In$_{2}$Sc$_{2}$YN$_{5}$ [#44] | r2SCAN meta-GGA | mean atomic volume 12.6 Å³ per atom
PtHfSi$_{2}$ [#26] | DFT (PBE) | length of lattice vector a 3.167 Å | lattice parameter b 6.837 Å | unit cell dimension c 6.161 Å | D$_{calc}$ 10.70 g/cm^3 | ⟨d$_{NN}$⟩ 2.569 Å | min. internuclear distance 2.495 Å
Bi$_{4}$Te$_{3}$Se$_{3}$, $\mathrm{Va_{Te}}^{×}$ (3-fold site) in a sheet, 20 atoms per supercell | r2SCAN meta-GGA (remark: doubtful) | electron affinity 4.52 eV
Al$_{2}$CuTi$_{3}$ [#10], (001) face, 13.6-Å-thick slab | DFT-LDA | average DOS within approximately ±0.2 eV of the Fermi level 1.256 states/eV per atom | largest on-site spin moment 0.001 μ_B
NbTaLi$_{2}$O$_{6}$ [#148], (11$\bar{2}$0) face, 5.2-Å-thick slab | HSE06@PBE (remark: doubtful: the cells may differ in a second way, such as a distortion that only some of them made, so their differences needn't come from the stated change) | calculated E$_{g}$ (direct) 5.606 eV
NiPdSi$_{2}$ [#11], (010) face, 10.2-Å-thick slab | DFT (PBE) | electron work function 4.67 eV
V$_{2}$CrAuO$_{7}$ [#5], $\mathrm{Va_{O}}^{×}$ (next to 1 Au, 1 Cr and 1 V), 33 atoms per supercell | DFT (PBEsol) | mean outward displacement of first-shell atoms from the defect site -0.360 Å | displacement d$_{max}$ of the most displaced host atom 1.421 Å
PbSiGe$_{2}$ [#156], (11$\bar{2}$0) face, 8.3-Å-thick slab | DFT (PBE) | electron affinity 4.20 eV
InScN$_{2}$, (110)-oriented slab, thickness ≈ 9 Å, indexed as {100} in the underlying cubic cell, Y substituted for the outermost Sc | DFT (PBE) | electron work function 3.26 eV
PtPdGeSi [#31], (100) face, 7.1-Å-thick slab | DFT (PBE) | calculated bandgap 0.00 eV
Ta$_{2}$NbV$_{2}$C$_{5}$ [#71] | DFT (PBE) | calculated bandgap 0.00 eV
WTaS$_{2}$Se$_{2}$ [#156], $\mathrm{Va_{Se}}^{×}$ (next to 3 W), relative to the pure elements, supercell of 24 atoms | PBE+D3(BJ) | E$_{f}$ 3.39 eV
Hf3ZrO8 [P-42m], Ti substituting for Hf (site 2 of 2), 1 in 6 | HSE06 hybrid DFT | calculated largest eigenvalue gap in the neighborhood of the Fermi level 5.180 eV | calculated electronic gap between occupied and empty levels 5.180 eV
VTiGeSi$_{3}$ [#5] | PET-MAD-S 1.6 (machine-learned potential) | bulk modulus 144 GPa
InLiTe$_{2}$ [#156], $\mathrm{Li_{In}}^{×}$, 36 atoms per supercell | DFT (PBE) | mean outward displacement of first-shell atoms from the defect site -0.047 Å | displacement d$_{max}$ of the most displaced host atom 0.271 Å
B3SbAs2 [Imm2], (010) surface, 20.9 Å film | SCAN | valence band maximum below the vacuum level 4.86 eV
NbTaC [#156], $\mathrm{Ta_{i}}^{×}$, 27 atoms per supercell | SCAN | average DOS within approximately ±0.4 eV of the Fermi level 0.350 states/eV per atom
spinel In$_{2}$CdO$_{4}$ | MACE-MPA-0+D3(BJ) (machine-learned potential) | bulk modulus 133 GPa
IrRu [#187], (11$\bar{2}$0) face, 8.1-Å-thick slab | DFT-LDA | average DOS within approximately ±0.2 eV of the Fermi level 1.513 states/eV per atom
NbTi$_{2}$N$_{3}$ [#139], $\mathrm{Sn_{Nb}}$, substituted fraction x = 1/5 | r2SCAN meta-GGA | average DOS within approximately ±0.4 eV of the Fermi level 0.435 states/eV per atom
Bi$_{2}$IBr [#12] | HSE06 hybrid DFT | calculated bandgap 1.04 eV [measured: BiBr0.5I0.5 (alloy, C2/m): band gap = 0.1 eV (77 K, laser ARPES on cleaved)]
rhombohedral BiFeO3 [R3c] | r2SCAN meta-GGA | largest on-site spin moment 3.968 μ_B [measured: ordered moment = 3.8 μB (for Fe, approximate)]
face-centered cubic Ir | MACE-MPA-0 (machine-learned potential) | mean atomic volume 14.3 Å³ per atom [measured: volume = 14.15 Å³/atom (diffraction)]
CoFeBeSi [#216], (110) face, 7.5-Å-thick slab | DFT (PBE) (remark: doubtful) | average DOS within approximately ±0.2 eV of the Fermi level 0.790 states/eV per atom